Simulation summary

| formula | space group | system | theory | remark | result | measured |
|---|---|---|---|---|---|---|
| AlB3Sb4 | P-6m2 | - | PBE+D3(BJ) | - | cell volume per atom 21.1 Å³/atom | - |
| LiFePO$_4$ | Fdd2 | no spin | PBE | doubtful | c 9.395 Å | - |
| TiNbCSi | R3m | - | PBEsol | - | formation energy per atom -0.66 eV atom⁻¹ | - |
| W$_2$Mo$_2$Se$_7$Te | P3m1 | - | GFN1-xTB (tight binding) | doubtful: it relaxed to a cell whose proportions differ from the given one's by over 8% | lowest Γ-point phonon frequency excluding acoustic modes (imaginary reported as negative) 13.73 cm-1 | - |
| Bi$_2$Ni$_2$Al$_2$O$_9$ | Pbam | - | PBE+U | - | formation energy per atom -2.00 eV atom⁻¹ | - |
| Hf3TiO8 | P-4m2 | - | WC | - | computed E$_g$^dir 2.308 eV | - |
| Cs2MnNiI6 | P-3m1 | -3.6% uniaxial strain along [1-100] | PBE | doubtful | hole effective mass (harmonic mean over directions) 1.517 m0 | - |
| In$_2$Ga$_2$SSe$_3$ | P3m1 | -0.5% biaxial strain in the (0001) plane | PBE+D3(BJ) | - | cell volume per atom 25.8 Å³/atom | - |
| CaSeO4 | F-43m | - | SevenNet-l3i5 (machine-learned potential) | without LO-TO splitting | maximum zone-center phonon frequency (no LO-TO splitting) 865 cm-1 | - |
| Sr$_6$Cr$_2$Rh$_3$O$_{15}$ | R32 | - | PBE+U | - | max. atomic spin moment m$_s$ 2.790 μB | - |
| LaYO$_3$ | P3m1 | +3% biaxial strain in the (10-10) plane | r2SCAN | - | E$_{strain}$ 6.946 meV per atom; mean in-plane stress σ$_∥$ (positive = tensile) 2.578 GPa | - |
| HfTa$_4$W$_2$C$_7$ | R3m | +1.5% biaxial strain in the (0001) plane | PET-OMat-S (machine-learned potential) | - | cell volume per atom 11.4 Å³/atom | - |
| CrIr$_3$Si$_4$ | R3 | - | PBE | doubtful: it includes the strain energy of another functional's geometry | formation energy per atom -0.45 eV atom⁻¹ | - |
| MgSnO2 | P3m1 | on the lattice of MgZnO2 | PBE | - | density of states within about 0.4 eV of the Fermi energy 0.075 states/eV per atom | - |
| rock-salt ZrN | Fm$\bar{3}$m | - | PBEsol | - | density ρ 7.449 g/cc; mean nearest-neighbour distance 2.272 Å; unit cell dimension a 4.544 Å; average distance from the Zr site to its 6 nearest neighbors 2.272 Å | density = 7.09 g/cm³ (fcc), a = 4.585 Å (fcc metal lattice, 298 K) |
| Rb$_3$CrO$_3$ | P2$_1$3 | - | r2SCAN | - | max. atomic spin moment m$_s$ 2.680 μB | - |
| Ti | Im$\bar{3}$m | - | PBE | doubtful: the cell is unstable against strain in DFT | single-crystal elastic constant C11 91.81 GPa; single-crystal elastic constant C12 114.0 GPa; single-crystal elastic constant C44 41.64 GPa | - |
| GaAl4P4As | R3m | at 4 GPa | PBEsol | - | computed bandgap 1.17 eV | - |
| Mn$_2$CuAl | Pmmm | - | PBEsol | - | formation energy per atom 0.01 eV atom⁻¹ | - |
| ordered MgS$_{0.5}$Se$_{0.5}$ | P3m1 | - | PBEsol | - | compression modulus 53 GPa | - |
| TaSiC$_2$ | P3m1 | - | AM05 | - | density of states within about 0.2 eV of the Fermi energy 0.216 states/eV per atom | - |
| NbRu$_4$MoC$_6$ | P$\bar{6}$m2 | - | PBEsol | - | unit cell dimension a 2.892 Å; c 16.47 Å; density ρ 9.257 g/cc; mean nearest-neighbour distance 2.139 Å; shortest Ru–X distance (X in the first shell) 2.112 Å; maximum first-shell bond length around ruthenium 2.188 Å | - |
| hcp Hf | - | -1.5% biaxial strain in the (10-10) plane | PBEsol | - | density of states within about 0.2 eV of the Fermi energy 0.791 states/eV per atom; ⟨v$_F$⟩ 3.949 10⁵ m/s; E$_{strain}$ 7.479 meV per atom; mean in-plane stress σ$_∥$ (positive = tensile) -3.472 GPa | - |
| Hg$_4$Zn$_4$S$_7$Se | P3m1 | - | PET-OMat-S (machine-learned potential) | - | single-crystal elastic constant C44 20.67 GPa | - |
| NbMo3S8 | P-6m2 | - | rev-vdW-DF2 | - | unit cell dimension a 3.206 Å; c 24.48 Å; density ρ 4.858 g/cc; mean nearest-neighbour distance 2.426 Å | - |
| Sr$_3$ScCoO$_6$ | R$\bar{3}$c | - | PBE+U | - | max. atomic spin moment m$_s$ 0.000 μB | - |
| Sb$_2$Te$_3$ | - | nanosheet | LDA | - | EA 4.45 eV | - |
| ordered Al$_{0.5}$Ga$_{0.5}$As | P$\bar{4}$m2 | -1.6% biaxial strain in the (001) plane | PET-OMat-S (machine-learned potential) | - | E$_{strain}$ 4.083 meV per atom; mean in-plane stress σ$_∥$ (positive = tensile) -1.759 GPa | - |
| SrPbTi$_2$O$_6$ | Pmm2 | - | PBEsol | doubtful: two programs disagree under PBEsol | static ε$_r$ 152.1 | SrPbTi2O6 (alloy, P4mm): static permittivity = 813 (298 K, dielectric measurement at 100 Hz) |
| BaAg$_2$Pb | R$\bar{3}$m | -1% uniaxial strain along [0001] | PBE | - | cell volume per atom 31.0 Å³/atom | - |
| monoclinic Cd4 S1 Se1 Te2 | No. 6 | at 4 GPa | PBEsol | doubtful: the gap is so narrow that the bands may be crossed or inverted | computed bandgap 0.14 eV | - |
| TaCd$_3$ | Pm$\bar{3}$m | -1% biaxial strain in the (001) plane | PBEsol | - | computed bandgap 0.00 eV | - |